Computed values

At the GW (G₀W₀@PBE) level, GaAlN2 (R-3m) shows a calculated smallest direct gap of 4.207 eV.
According to GW (G₀W₀@PBE), 2H-SiC (+3% biaxial (0001) strain at constant perpendicular cell length) has a calculated smallest direct gap of 4.587 eV. In experiments on unstrained SiC (3C, F-43m), the smallest direct gap is 5.8 eV (X5v-X1c critical point transition, assigned with band calculation, reflectivity).
At the TPSS level, GaInN2 (gallium indium nitride) (R-3m, #166) shows a calculated smallest direct gap of 0.729 eV. As measured, In0.5Ga0.5N (alloy, wurtzite, P63mc) has a band gap of 1.75 eV (film, 295 K, optical absorption).
According to GW (G₀W₀@PBE), NaLi2Sb (sodium lithium antimonide) (Fm-3m, #225) (under 7.5 GPa) has a calculated smallest direct gap of 3.350 eV.